Simulation summary

GGA-PBEsol run on CsCl-type ScRu finished: electrical resistivity at 300 K = 7.9 μΩ-cm
GGA-PBEsol run on Ag, biaxially strained by +1.5% in the (001) plane (remark: doubtful: the k-mesh, or the interpolation on it, may be too coarse) finished: elastic strain energy = 0.115 meV atom⁻¹, avg. in-plane stress (+ = tension) = 0.584 GPa
PET-MAD-S 1.6 (machine-learned potential) run on Ga2AlAs3 in I-4m2, +2.25% [100] uniaxial strain finished: average volume per atom = 23.1 Å³ per atom
GGA-PBEsol run on GaAl3Sb2As2 in P-4m2 (remark: doubtful) finished: direction-averaged optical dielectric constant = 12.77, directionally averaged lattice thermal conductivity κ_L at 300 K = 20.43 W m-1 K-1, κ_lat ⊥ c at 300 K = 23.97 W m-1 K-1, c-axis component of the lattice thermal conductivity tensor at 300 K = 13.33 W m-1 K-1, isotropic average of the lattice thermal conductivity tensor at 300 K in the absence of isotopic disorder = 20.67 W m-1 K-1, isotropically averaged refractive index n(λ → ∞) = 3.573
PET-OMAD-S (machine-learned potential) run on CdZnSSe in P3m1 finished: E_f = -0.66 eV per atom
DFT-LDA run on fcc Ti, +1.6% biaxial strain in (111), no Poisson relaxation finished: ρλ perpendicular to the c-axis = 5.261 10⁻¹⁶ Ω m², c-axis resistivity–mean free path product = 5.568 10⁻¹⁶ Ω m²
revTPSS run on Ba2SeS in P4/mmm finished: BaS–BaSe mixing energy (Fm-3m endmembers as reference) = 12.03 meV atom⁻¹
GGA-PBE run on TiNb3H8 in Pm-3m (remark: doubtful: it includes the strain energy of another functional's geometry) finished: TiH2–NbH2 mixing energy (Fm-3m endmembers as reference) = -1.516 meV atom⁻¹
DFT-LDA run on zinc-blende ZnS in F-43m, +3% uniaxial strain along [001] finished: average volume per atom = 18.6 Å³ per atom [experiment: unstrained ZnS (F-43m): volume 19.78 Å³/atom (diffraction)]
GGA-PBE run on TaIrCo2 in P4/mmm finished: lowest optical-branch frequency at the BZ center (negative for an imaginary mode) = 122.9 cm⁻¹
GGA-PBEsol run on AlH3 in R-3c, 10 GPa finished: average electron effective mass = 0.34 mₑ
GGA-PBEsol run on MgZnSe2 in P3m1 finished: bulk modulus = 55 GPa